Calculated properties

[DFT-r2SCAN] Pd4Ge2Si3 [Amm2]: average volume per atom = 15.8 Å³/atom
[DFT-PBEsol] gallium sesquisulfide [R3̄c]: average volume per atom = 18.2 Å³/atom [experiment: Ga2S3 (Cc): volume = 21.34 Å³/atom (294 K, diffraction)]
[TPSS] wurtzite indium(III) nitride [P6₃mc]: average volume per atom = 16.0 Å³/atom [experiment: volume = 15.39 Å³/atom (diffraction)]
[SevenNet-l3i5 (machine-learned potential)] Cu₂Ni₂Co [R3m], -0.5% biaxial strain in the (0001) plane: average volume per atom = 11.2 Å³/atom
[optB88-vdW] rock-salt scandium mononitride [Fm3̄m]: average volume per atom = 11.4 Å³/atom [experiment: volume = 11.39 Å³/atom (diffraction)]
[DFT-PBE] L10 iron platinum [P4/mmm]: average volume per atom = 14.1 Å³/atom [experiment: volume = 13.70 Å³/atom (diffraction)]
[DFT (LDA)] Co₂Sr [Fd3̄m]: average volume per atom = 15.4 Å³/atom
[DFT-PBE] Ni₂PrSb₂ [I4/mmm] (remark: not the ground state): average volume per atom = 20.6 Å³/atom
[MACE-MPA-0 (machine-learned potential)] VTa₃C₂ [P6₃/mmc]: average volume per atom = 13.4 Å³/atom
[optB88-vdW] NbMo₂TiS₈ [P3m1], -3% uniaxial strain along [1-100]: average volume per atom = 18.6 Å³/atom
[SevenNet-0 (machine-learned potential)] ordered Sr₀.₅Ca₀.₅Ni₂As₂ [C2/m], +1% uniaxial strain along [100]: average volume per atom = 17.3 Å³/atom
[DFT-PBEsol] MoTi₃CN [Imm2], -1.5% uniaxial strain along [010]: average volume per atom = 12.4 Å³/atom
[PET-MAD-S 1.6 (machine-learned potential)] HfScN₂F [P6̄m2]: average volume per atom = 13.0 Å³/atom
[PET-MAD-S 1.6 (machine-learned potential)] ZnTiBr6 [R-3]: average volume per atom = 26.4 Å³/atom
[DFT-r2SCAN] HgZn2SeTe2 [P3m1]: average volume per atom = 28.6 Å³/atom
[DFT-PBE] CuMgF₃ [P2/m]: average volume per atom = 13.4 Å³/atom
[DFT-r2SCAN] rock-salt NaCl [Fm3̄m]: average volume per atom = 21.9 Å³/atom [experiment: volume = 22.42 Å³/atom (295 K, diffraction)]
[DFT-r2SCAN] defect chalcopyrite mercury selenogallate [I4̄], -2% biaxial strain in the (001) plane: average volume per atom = 25.7 Å³/atom
[rev-vdW-DF2] zinc-blende boron monophosphide: average volume per atom = 11.7 Å³/atom [experiment: volume = 11.68 Å³/atom (diffraction)]
[MACE-MPA-0+D3(BJ) (machine-learned potential)] Bi2Sb2SeTe5 [R3m], -0.75% biaxial strain in the (0001) plane: average volume per atom = 31.6 Å³/atom
[DFT-r2SCAN] GeC₃O₈ [C2]: average volume per atom = 8.8 Å³/atom
[SevenNet-0+D3(BJ) (machine-learned potential)] ordered Ta₀.₅Nb₀.₅N [Pc]: average volume per atom = 10.8 Å³/atom
[PBE+U] Cs2RbCo2F9 [P63/mmc]: average volume per atom = 18.5 Å³/atom
[DFT-PBE] Cd2Sn2S3Te [Pmmm]: average volume per atom = 24.7 Å³/atom
[DFT-r2SCAN] TiZr₂Ba₃O₉ [P4/mmm]: average volume per atom = 14.2 Å³/atom
[DFT-r2SCAN] TaGe [F4̄3m]: average volume per atom = 24.6 Å³/atom
[DFT-PBEsol] W2CrO9 [P4/mmm]: average volume per atom = 13.2 Å³/atom
[PET-OMat-S+D3(BJ) (machine-learned potential)] ordered W₀.₇₅Mo₀.₂₅SSe [P3m1]: average volume per atom = 18.7 Å³/atom
[optB88-vdW] GeSi3C4 [P3m1]: average volume per atom = 11.1 Å³/atom
[MACE-MPA-0 (machine-learned potential)] Cu₂MgO₄ [I4₁/amd]: average volume per atom = 12.1 Å³/atom
[PBE+U] Fe₂SrB₂O₆ [I4/mcm]: average volume per atom = 13.5 Å³/atom
[PET-OMat-S (machine-learned potential)] Ba4MgZnAs4 [I222]: average volume per atom = 32.1 Å³/atom